DFT results

Compound  Symmetry  System  Method  Atomic volume [Å^3/atom]  lab value
alpha-titanium  P6<sub>3</sub>/mmc  -  GGA-PBE  17  volume 17.64 Å³/atom (diffraction)
CsCl-type AgCd  -  uniaxially strained by -1.2% along [111]  GGA-PBEsol  18  unstrained AgCd (Pm-3m): volume 18.46 Å³/atom (diffraction)
L11 PtCu  -  -  GGA-PBE  14  -
akimotoite (magnesium metasilicate)  R-3  -  GGA-PBEsol  9  volume 8.75 Å³/atom (diffraction)
trigonal Pd<sub>2</sub>AuInSn  P3m1  -  GGA-PBEsol  19  -
tetragonal ordered In<sub>0.5</sub>Al<sub>0.5</sub>P  P-4m2  uniaxially strained by -1.2% along [100]  GFN1-xTB (tight binding)  24  -
tetragonal HfZrAlN<sub>3</sub>  I4mm  -  PET-OMAD-S (machine-learned potential)  11  -
trigonal BaAlGeH  P3m1  uniaxially strained by -0.8% along [0001]  SevenNet-0 (machine-learned potential)  22  unstrained BaAlGeH (P3m1): volume 21.32 Å³/atom (300 K, diffraction)
blue gold (AuIn<sub>2</sub>)  -  pressure: 8 GPa  WC  22  AuIn2 (Fm-3m) at ambient pressure: volume 22.91 Å³/atom (diffraction)
B2 TiRu  Pm-3m  -  GGA-PBEsol  14  volume 14.47 Å³/atom (diffraction)
InAl2As3  P3m1  -  LAK  26  -
GaBP2  P-4m2  +2% biaxial strain in the (001) plane  AM05  16  -
YPd2Sn  Fm-3m  -  optB88-vdW  20  volume 18.81 Å³/atom (diffraction)
LiF (lithium fluoride)  -  pressure: 15 GPa  PET-OMAD-S (machine-learned potential)  7  LiF (Fm-3m) at ambient pressure: volume 8.17 Å³/atom (diffraction)
rock-salt lead(II) selenide  -  uniaxially strained by +1.2% along [001]  PET-OMat-S (machine-learned potential)  30  unstrained PbSe (Fm-3m): volume 28.67 Å³/atom (298 K, diffraction)
L12 LaPd<sub>3</sub>  Pm-3m  -  r²SCAN  19  volume 18.85 Å³/atom (diffraction)
zinc-blende BP  F-43m  -  GGA-PBE  12  volume 11.77 Å³/atom (diffraction)
hexagonal InCu<sub>2</sub>Sb  P-6m2  -  optB88-vdW  20  -
trigonal YAlN<sub>2</sub>  P3m1  ε<sub>biax</sub> = -1% in the (0001) plane  GGA-PBEsol  14  -
tetragonal TiSi<sub>3</sub>C<sub>4</sub>  P-4m2  -  GFN1-xTB (tight binding)  11  -
antifluorite sodium selenide  -  pressure: 3 GPa  PET-OMat-S (machine-learned potential)  24  Na2Se (Fm-3m) at ambient pressure: volume 26.31 Å³/atom (diffraction)
Au  Fm-3m  -  GGA-PBEsol  17  volume 16.88 Å³/atom (293 K, diffraction)
CsCl-type SbIn  Pm-3m  -  GGA-PBE  27  SbIn (F-43m): volume 33.85 Å³/atom (diffraction)
delafossite cuprous aluminate  R-3m  pressure: 6 GPa  DFT-LDA  9  CuAlO2 (R-3m) at ambient pressure: volume 10.04 Å³/atom (diffraction)
hexagonal ordered Si<sub>0.5</sub>Sn<sub>0.5</sub>  P-6m2  ε<sub>biax</sub> = -0.8% in the (0001) plane  r²SCAN  27  -
cubic Y<sub>3</sub>LuNi<sub>4</sub>Sb<sub>4</sub>  P-43m  -  DFT-LDA  20  -
cubic IrAu  Pm-3m  -  PET-OMAD-S (machine-learned potential)  15  -
marshite (copper iodide)  -  -  r²SCAN  27  volume 29.08 Å³/atom (diffraction)
diamond (carbon)  -  pressure: 16 GPa  GGA-PBE  6  C (Fd-3m) at ambient pressure: volume 5.67 Å³/atom (293 K, diffraction)
TaTiSi  P3m1  -  PW91  17  -
tetragonal In<sub>2</sub>GaP<sub>3</sub>  I-4m2  -  PET-OMAD-S (machine-learned potential)  24  -
rhombohedral ordered KO<sub>3</sub>Br<sub>0.5</sub>Cl<sub>0.5</sub>  R3m  -  SevenNet-0 (machine-learned potential)  19  -